Simulation summary

Crystal & Space group & System & Method & Remark & Result & experiment \\
\hline
Mn3Pt & P-4m2 & -0.75% biaxial strain in the (001) plane & DFT (PBEsol) & - & a-axis lattice constant 3.633 angstrom; lattice constant c 3.784 angstrom; volumetric mass density 11.97 g cm⁻³; mean nearest-neighbour (NN) spacing 2.569 angstrom; shortest Mn–neighbor distance in the first coordination shell 2.569 angstrom; longest Mn–neighbour distance in the first coordination sphere 2.677 angstrom & - \\
YLaO$_3$ & C2/m & -1% (001) biaxial strain & r2SCAN meta-GGA & - & a-axis lattice constant 13.44 angstrom; lattice constant b 3.797 angstrom; lattice constant c 6.581 angstrom; volumetric mass density 6.179 g cm⁻³; mean nearest-neighbour (NN) spacing 2.295 angstrom; shortest O–neighbor distance in the first coordination shell 2.166 angstrom & - \\
ordered Ga$_{0.5}$Al$_{0.5}$N & Cm & - & DFT (PBE) & - & a-axis lattice constant 11.65 angstrom; lattice constant b 3.173 angstrom; lattice constant c 7.522 angstrom; volumetric mass density 4.626 g cm⁻³; mean nearest-neighbour (NN) spacing 1.922 angstrom; conventional-cell β 105.0 deg & - \\
IrPt2PdSi4 & Pm & -1% uniaxial strain along [010] & DFT (PBEsol) & - & a-axis lattice constant 5.504 angstrom; lattice constant b 3.515 angstrom; lattice constant c 6.008 angstrom; volumetric mass density 11.45 g cm⁻³; mean nearest-neighbour (NN) spacing 2.408 angstrom; shortest Pd–neighbor distance in the first coordination shell 2.400 angstrom & - \\
TiNb2TaC4 & P2/m & - & r2SCAN meta-GGA & - & a-axis lattice constant 5.435 angstrom; lattice constant b 3.139 angstrom; lattice constant c 5.447 angstrom; volumetric mass density 8.768 g cm⁻³; mean nearest-neighbour (NN) spacing 2.210 angstrom; conventional-cell β 109.5 deg & - \\
WRb$_2$Br$_6$ & Fm$\bar{3}$m & - & DFT (PBE) & - & a-axis lattice constant 10.73 angstrom; volumetric mass density 4.486 g cm⁻³; mean nearest-neighbour (NN) spacing 2.823 angstrom & a = 10.489 Å (diffraction) \\
Si2GeN4 & P21/m & -2.4% biaxial strain in the (100) plane & DFT (PBEsol) & - & a-axis lattice constant 7.805 angstrom; lattice constant b 2.894 angstrom; lattice constant c 7.586 angstrom; volumetric mass density 4.081 g cm⁻³; mean nearest-neighbour (NN) spacing 1.733 angstrom; shortest Si–neighbor distance in the first coordination shell 1.720 angstrom & - \\
Ge$_2$SbGaTe$_5$ & P3m1 & +0.8% (0001) biaxial strain & rev-vdW-DF2 & - & a-axis lattice constant 4.228 angstrom; lattice constant c 16.61 angstrom; volumetric mass density 6.292 g cm⁻³; mean nearest-neighbour (NN) spacing 2.936 angstrom; shortest Te–neighbor distance in the first coordination shell 2.795 angstrom; longest Te–neighbour distance in the first coordination sphere 3.194 angstrom & - \\
HgBaF$_4$ & R$\bar{3}$m & under 4 GPa pressure & DFT (PBEsol) & - & a-axis lattice constant 4.117 angstrom; lattice constant c 19.75 angstrom; volumetric mass density 7.113 g cm⁻³; mean nearest-neighbour (NN) spacing 2.411 angstrom; shortest Hg–neighbor distance in the first coordination shell 2.321 angstrom; longest Hg–neighbour distance in the first coordination sphere 2.467 angstrom & - \\
ordered W$_{0.75}$Mo$_{0.25}$O$_3$ & I4mm & +0.5% (001) biaxial strain & DFT (PBEsol) & - & a-axis lattice constant 7.562 angstrom; lattice constant c 7.843 angstrom; volumetric mass density 6.216 g cm⁻³; mean nearest-neighbour (NN) spacing 1.831 angstrom; shortest W–neighbor distance in the first coordination shell 1.756 angstrom; longest W–neighbour distance in the first coordination sphere 1.910 angstrom & - \\
Na$_2$H$_2$OS & Pm & ε_[001] = +1.6%, uniaxial & DFT-LDA & - & a-axis lattice constant 3.458 angstrom; lattice constant b 3.763 angstrom; lattice constant c 6.071 angstrom; volumetric mass density 2.045 g cm⁻³; mean nearest-neighbour (NN) spacing 1.546 angstrom; shortest O–neighbor distance in the first coordination shell 0.979 angstrom & - \\
Sb & Pm-3m & - & DFT (PBEsol) & - & a-axis lattice constant 3.063 angstrom & a = 3.16 Å (diffraction) \\
Ge$_2$Si & I$\bar{4}$m2 & +1% (001) biaxial strain & r2SCAN meta-GGA & - & a-axis lattice constant 3.991 angstrom; lattice constant c 16.62 angstrom; volumetric mass density 4.349 g cm⁻³; mean nearest-neighbour (NN) spacing 2.422 angstrom; shortest Ge–neighbor distance in the first coordination shell 2.415 angstrom; longest Ge–neighbour distance in the first coordination sphere 2.453 angstrom & - \\
rhombohedral BiFeO3 & R3c & -1.5% biaxial strain in the (0001) plane & DFT (PBEsol) & - & a-axis lattice constant 5.462 angstrom; lattice constant c 13.82 angstrom; volumetric mass density 8.727 g cm⁻³; mean nearest-neighbour (NN) spacing 2.002 angstrom; shortest O–neighbor distance in the first coordination shell 1.925 angstrom; longest O–neighbour distance in the first coordination sphere 2.411 angstrom & unstrained BiFeO3 (rhombohedral R3c): density 8.33 g/cm³ (powder, X-ray density, XRD Rietveld); unstrained BiFeO3 (rhombohedrally distorted perovskite, R3c): a = 5.57, c = 13.9 Å (298 K, hexagonal axes) \\
MoW$_2$Nb$_2$ & Cm & +1.5% (001) biaxial strain & r2SCAN meta-GGA & - & a-axis lattice constant 13.39 angstrom; lattice constant b 4.623 angstrom; lattice constant c 2.742 angstrom; volumetric mass density 12.83 g cm⁻³; mean nearest-neighbour (NN) spacing 2.742 angstrom; shortest W–neighbor distance in the first coordination shell 2.742 angstrom & - \\
AlAuO$_2$ & P4/mmm & - & r²SCAN+D3(BJ) & - & a-axis lattice constant 3.588 angstrom; lattice constant c 3.857 angstrom; volumetric mass density 8.558 g cm⁻³; mean nearest-neighbour (NN) spacing 2.004 angstrom & - \\
PbSnS2 & Cm & - & DFT (PBEsol) & - & a-axis lattice constant 21.39 angstrom; lattice constant b 4.117 angstrom; lattice constant c 7.134 angstrom; volumetric mass density 6.561 g cm⁻³; mean nearest-neighbour (NN) spacing 2.881 angstrom; conventional-cell β 109.5 deg & PbSnS2 (teallite, Pnma): density 6.36 g/cm³ (measured specific gravity) \\
Mn3GaN & Pm-3m & - & DFT (PBEsol) & - & a-axis lattice constant 3.724 angstrom; volumetric mass density 7.990 g cm⁻³; mean nearest-neighbour (NN) spacing 2.016 angstrom & a = 3.898 Å (diffraction) \\
MnCuO$_2$ & P$\bar{1}$ & +4.5% (001) biaxial strain & DFT (PBEsol) & - & a-axis lattice constant 2.973 angstrom; lattice constant b 3.223 angstrom; lattice constant c 5.738 angstrom; volumetric mass density 5.253 g cm⁻³; mean nearest-neighbour (NN) spacing 1.843 angstrom; shortest Mn–neighbor distance in the first coordination shell 1.931 angstrom & MnCuO2 (triclinic distorted delafossite, C-1 setting, P-1): a = 5.575, b = 2.88, c = 5.893 Å (2 K, neutron powder diffraction, on the paper's own axes); unstrained MnCuO2 (crednerite, C2/m): density 5380 kg/m³ \\
AlScO$_3$ & R3c & - & DFT (PBE) & - & a-axis lattice constant 5.111 angstrom; lattice constant c 13.32 angstrom; volumetric mass density 3.964 g cm⁻³; mean nearest-neighbour (NN) spacing 1.928 angstrom & AlScO3 (perovskite, Pnma): density 4.28 g/cm³ \\
LiCaAgAl & F-43m & at 10 GPa & DFT (PBEsol) & - & a-axis lattice constant 6.421 angstrom; volumetric mass density 4.563 g cm⁻³; mean nearest-neighbour (NN) spacing 2.780 angstrom; shortest Li–neighbor distance in the first coordination shell 2.780 angstrom; longest Li–neighbour distance in the first coordination sphere 2.780 angstrom; volume change -14.19 % & - \\
orthorhombic CrYO$_3$ & - & +1% (100) biaxial strain & r2SCAN meta-GGA & not the ground state & a-axis lattice constant 5.499 angstrom; lattice constant b 7.628 angstrom; lattice constant c 5.299 angstrom; volumetric mass density 5.645 g cm⁻³; mean nearest-neighbour (NN) spacing 2.046 angstrom; shortest Y–neighbor distance in the first coordination shell 2.241 angstrom & CrYO3 (Pnma): a = 5.521, b = 7.532, c = 5.24 Å (powder XRD structure refinement, on the paper's own axes); unstrained CrYO3 (Pnma): density 5780 kg/m³ \\
NiCoMo$_2$P$_2$ & P$\bar{6}$2m & -1% (0001) biaxial strain & DFT (PBE) & - & a-axis lattice constant 5.750 angstrom; lattice constant c 7.631 angstrom; volumetric mass density 8.469 g cm⁻³; mean nearest-neighbour (NN) spacing 2.267 angstrom; shortest P–neighbor distance in the first coordination shell 2.172 angstrom; longest P–neighbour distance in the first coordination sphere 2.438 angstrom & - \\
ZnSiN$_2$ & R3m & - & PBE+D3(BJ) & - & a-axis lattice constant 3.060 angstrom; lattice constant c 15.56 angstrom; volumetric mass density 4.797 g cm⁻³; mean nearest-neighbour (NN) spacing 1.779 angstrom & - \\